First-principles data

At the DFT (PBE) level, cubic niobium nitride (remark: without LO-TO splitting) shows a highest optical phonon frequency at Γ of 378 cm^-1.
At the PET-OMat-S (machine-learned potential) level, SiGe (P-6m2) (-1.6% uniaxial strain along [11-20]) (remark: without LO-TO splitting) shows a highest optical phonon frequency at Γ of 484 cm^-1. When Si0.5Ge0.5 (diamond-type random alloy, Fd-3m) is measured, the highest zone-centre phonon is 490 cm⁻¹ (film, 300 K, Raman scattering).
According to DFT (PBE), ZnHfO3 (R3c) (remark: without LO-TO splitting) has a highest optical phonon frequency at Γ of 736 cm^-1.
According to PET-OMat-S+D3(BJ) (machine-learned potential), ScInSe2Te (R3m) (remark: without LO-TO splitting) has a highest optical phonon frequency at Γ of 246 cm^-1.
At the PBE+D3(BJ) level, Ga2TeSe (P-6m2) (at 2 GPa) (remark: without LO-TO splitting) shows a highest optical phonon frequency at Γ of 303 cm^-1.
At the PET-OMat-S (machine-learned potential) level, Ni4SiGe3 (P21/m) (remark: without LO-TO splitting) shows a highest optical phonon frequency at Γ of 367 cm^-1.
At the SevenNet-l3i5 (machine-learned potential) level, PZT 50/50 (Amm2) (remark: without LO-TO splitting) shows a highest optical phonon frequency at Γ of 680 cm^-1.
At the SevenNet-0 (machine-learned potential) level, GaZnInO4 (R3m) (on the lattice of GaCdInO4) (remark: without LO-TO splitting) shows a highest optical phonon frequency at Γ of 506 cm^-1.
According to SevenNet-l3i5 (machine-learned potential), Ba2RuSnO6 (P4/mmm) (remark: without LO-TO splitting) has a highest optical phonon frequency at Γ of 635 cm^-1.
According to PET-OMat-S (machine-learned potential), AgHgClBr (P3m1) (remark: without LO-TO splitting) has a highest optical phonon frequency at Γ of 136 cm^-1.
According to MACE-MPA-0 (machine-learned potential), HfTi3Nb2N6 (P3m1) (remark: without LO-TO splitting) has a highest optical phonon frequency at Γ of 554 cm^-1.
At the SevenNet-l3i5 (machine-learned potential) level, SnTiO2 (R-3m) (remark: without LO-TO splitting) shows a highest optical phonon frequency at Γ of 544 cm^-1.
According to PET-OMAD-S (machine-learned potential), W2GeSiO8 (Pmmm) (remark: without LO-TO splitting) has a highest optical phonon frequency at Γ of 838 cm^-1.
According to DFT (PBE), cubic barium zirconate (started as R3m) (remark: without LO-TO splitting) has a highest optical phonon frequency at Γ of 468 cm^-1. Measurements on it find a highest zone-centre phonon of 520 cm⁻¹ (cubic perovskite, ceramic, IR spectroscopy).
According to DFT (r2SCAN), Ba2OI2 (Ibam) (remark: without LO-TO splitting) has a highest optical phonon frequency at Γ of 384 cm^-1.
At the PBE+D3(BJ) level, SnSSe (P63mc) (+0.75% biaxial strain in the (0001) plane) (remark: without LO-TO splitting) shows a highest optical phonon frequency at Γ of 312 cm^-1.